First-principles data

Within DFT (PBEsol), orthorhombic LaZr2Sn [Cmcm, orthorhombic] is found to have an E_form of -0.46 eV per atom.
NiPdSn2S6 [Cm] was studied in r²SCAN+rVV10, where its E_form equals -0.45 eV per atom.
cubic UPt4Ag [F-43m, cubic] was studied in HSE06 hybrid DFT (remark: doubtful: it includes the strain energy of another functional's geometry), where its E_form equals -0.57 eV per atom.
Within DFT (PBEsol), trigonal TiW2CrCo8 [P3m1, trigonal] is found to have an E_form of -0.06 eV per atom.
tetragonal KBe4As3 [P4/mmm, tetragonal] was studied in r2SCAN meta-GGA, where its E_form equals -0.36 eV per atom.
ZnIrBr6 [P3] was studied in PET-OMAD-S (machine-learned potential), where its E_form equals -0.51 eV per atom.
Within PET-OMat-S (machine-learned potential), ThFe2Si2 [I4/mmm] is found to have an E_form of -0.71 eV per atom.
rhombohedral TiPt [R-3m, rhombohedral] was studied in WC (remark: doubtful: it includes the strain energy of another functional's geometry), where its E_form equals -0.57 eV per atom.
tetragonal TaRh2Al [P4/mmm, tetragonal] was studied in LAK (remark: doubtful: it includes the strain energy of another functional's geometry), where its E_form equals -0.81 eV per atom.
NbWOs6 [P-3m1] was studied in PET-OMat-S (machine-learned potential), where its E_form equals -0.08 eV per atom.
Within LAK, cubic barium plumbate [Pm-3m, cubic] is found to have an E_form of -1.97 eV per atom.
La3Cu7Pd2 [R-3m] was studied in r2SCAN meta-GGA, where its E_form equals -0.26 eV per atom.
Within r2SCAN meta-GGA, Hg6S3Se2Te [R3m] is found to have an E_form of -0.19 eV per atom.
Within SevenNet-l3i5 (machine-learned potential), orthorhombic Pt5NiGe3 [Amm2, orthorhombic] is found to have an E_form of -0.39 eV per atom.
Within MS-B86bl, C2H4P4 [Cc] (remark: doubtful: it includes the strain energy of another functional's geometry) is found to have an E_form of 0.10 eV per atom.
Within DFT (PBEsol), MnFe4Co2Pd [I4/mmm] is found to have an E_form of 0.12 eV per atom.
Ni4SiGe [Pmn21] was studied in r2SCAN meta-GGA, where its E_form equals -0.40 eV per atom.
orthorhombic MnRh5 [Cmmm, orthorhombic] was studied in MACE-MPA-0 (machine-learned potential), where its E_form equals -0.09 eV per atom.
Measurements on ScP (Fm-3m) find a formation enthalpy of -343 kJ/mol (298 K, Knudsen effusion at 1767-2209 K). Within HSE06 hybrid DFT, ScP [P63/mmc] (started as wurtzite) (remark: doubtful: it includes the strain energy of another functional's geometry) is found to have an E_form of -1.46 eV per atom.
Within r2SCAN meta-GGA, rhombohedral Y2ScGaO6 [R-3, rhombohedral] is found to have an E_form of -3.40 eV per atom.
Within DFT (PBEsol), trigonal TiWNbC3 [P3m1, trigonal] is found to have an E_form of -0.52 eV per atom.
tetragonal BaIrPb [P4/nmm, tetragonal] was studied in SCAN (remark: doubtful: it includes the strain energy of another functional's geometry), where its E_form equals -0.24 eV per atom.
Within DFT (PBEsol), monoclinic AgCu5 [P2/m, monoclinic] is found to have an E_form of 0.07 eV per atom.
LuSnO [P4/nmm] was studied in DFT (PBEsol), where its E_form equals -2.20 eV per atom.